According to r²SCAN, Sc₃N₂S (space group #194) has an energy of formation of -2.14 eV/atom.
According to r²SCAN+rVV10, (O₂)SbF₆ (space group #12) has an energy of formation of -1.72 eV/atom.
According to r²SCAN, LiInSb₄ (space group #62) has an energy of formation of -0.19 eV/atom.
According to r²SCAN, AlSnF₅ (space group #4) has an energy of formation of -3.23 eV/atom.
According to r²SCAN, Ca2LaAgCu2O6 (space group P4/mmm) has an energy of formation of -1.99 eV/atom.
At the r²SCAN+rVV10 level, RbSnH₃ (space group #160) shows an energy of formation of -0.08 eV/atom.
At the HSE level, Hf₃N₄ (space group #63) shows an energy of formation of -1.71 eV/atom.
At the r²SCAN level, Zr₆Ti₂Re (space group #148) shows an energy of formation of -0.03 eV/atom.
At the r²SCAN+rVV10 level, MoTe (space group #176) shows an energy of formation of -0.24 eV/atom.
At the r²SCAN+rVV10 level, Zn3Te2Se (space group Cc) shows an energy of formation of -0.62 eV/atom.
At the revTPSS level, Ga₂Al₃ (space group #166) shows an energy of formation of -0.01 eV/atom.
At the r²SCAN level, CaSm₂Ni₂ (space group #166) shows an energy of formation of -0.22 eV/atom.
According to r²SCANh, Ni₄In₇SnO₁₆ (space group #10) has an energy of formation of -1.67 eV/atom.
At the r²SCAN level, Ta₂MoN₃ (space group #189) shows an energy of formation of -1.02 eV/atom.
According to r²SCAN, Ca₄MgAl₁₀C₁₀ (space group #164) has an energy of formation of -0.32 eV/atom.
At the r²SCAN level, Na3Li2SbO5 (space group C2/m) shows an energy of formation of -1.83 eV/atom.
At the r²SCAN+U+rVV10 level, SiO2 (space group C2/m) shows an energy of formation of -3.05 eV/atom. When SiO2 (P3221) is measured, the formation enthalpy is -910.6 kJ/mol (298.15 K, CODATA key value).
At the r²SCAN level, MoBe₄C₃ (space group #194) shows an energy of formation of -0.26 eV/atom.
According to r²SCAN+rVV10, Sc₂AsTe (space group #194) has an energy of formation of -1.57 eV/atom.
According to HSE, InSBr (space group #61) has an energy of formation of -0.79 eV/atom.
According to r²SCAN, BaSiI (space group #88) has an energy of formation of -1.22 eV/atom.
According to r²SCAN, RhPd₂Sn₄ (space group #166) has an energy of formation of -0.40 eV/atom.
According to GGA-PBEsol, Hf₂ZrMoO (space group #123) has an energy of formation of -1.15 eV/atom.
According to rev-vdW-DF2, Sr2Te5F2 (space group Cmcm) has an energy of formation of -1.64 eV/atom.